GeSc2S2Te2 (Imm2) | PBE | V/N 25.2 Å^3/atom
Al3PAsSb (P3m1) | PBE | V/N 24.7 Å^3/atom
ordered Cd0.6Hg0.4Te (R3m), at a pressure of 1.5 GPa | r2SCAN | V/N 34.2 Å^3/atom
Re2VAl (F-43m) | PBEsol | V/N 14.0 Å^3/atom
SrPb3 (Pm-3m) | MACE-MPA-0 (machine-learned potential) | V/N 32.1 Å^3/atom [observed: SrPb3 (P4/mmm): volume 30.84 Å³/atom (diffraction)]
CsCl-type MnNi | PBE | V/N 12.4 Å^3/atom [observed: volume 13.23 Å³/atom (diffraction)]
CdZnS2 (R3m) | PBEsol | V/N 21.9 Å^3/atom
cubic Laves phase Pt2Y | rev-vdW-DF2 | V/N 18.7 Å^3/atom [observed: volume 18.34 Å³/atom (diffraction)]
MoVTaO8 (Cm), +1% [001] uniaxial strain | r2SCAN | V/N 13.4 Å^3/atom
Ni2Co2RuSi10 (R3m), at a pressure of 1.5 GPa | PBEsol | V/N 13.0 Å^3/atom
ZrSiC2 (R3m), at 2.5 GPa | MACE-MPA-0+D3(BJ) (machine-learned potential) | V/N 12.9 Å^3/atom
In3Na5O4 (Pm) | PBEsol | V/N 19.0 Å^3/atom
ordered GaTe0.25Se0.75 (P3m1), +2.4% [11-20] uniaxial strain | vdW-DF-cx | V/N 27.0 Å^3/atom
Au3Fe2 (I4/mmm) | EAM (force field) | V/N 14.7 Å^3/atom
BAs (P3m1) | rev-vdW-DF2 | V/N 18.3 Å^3/atom [observed: BAs (F-43m): volume 13.63 Å³/atom (diffraction)]
AlCu (P4/nmm) | PET-OMat-S (machine-learned potential) (remark: doubtful: it relaxed to a cell whose proportions differ from the given one's by over 8%) | V/N 13.7 Å^3/atom [observed: AlCu (C2/m): volume 14.03 Å³/atom (diffraction)]
Cu2RuTa (P4/mmm) | MS2 | V/N 13.4 Å^3/atom
Cd3B2Pb3C2 (P-6m2) | PBE | V/N 20.0 Å^3/atom
Al4PN3 (P-43m) | WC | V/N 12.7 Å^3/atom
TiVO4 (I-4m2), started as Imm2 | SevenNet-0 (machine-learned potential) | V/N 11.6 Å^3/atom
Ag4Bi (Ccce) | PBE | V/N 22.0 Å^3/atom
galena (PbS) | MACE-MPA-0 (machine-learned potential) | V/N 27.3 Å^3/atom [observed: volume 25.98 Å³/atom (200 K, diffraction)]
MnSe (Cmc2_1), +1% [010] uniaxial strain | PBEsol | V/N 23.2 Å^3/atom [observed: unstrained MnSe (P63mc): volume 24.70 Å³/atom (diffraction)]
rocksalt LiBr | r2SCAN | V/N 20.3 Å^3/atom [observed: volume 20.81 Å³/atom (diffraction)]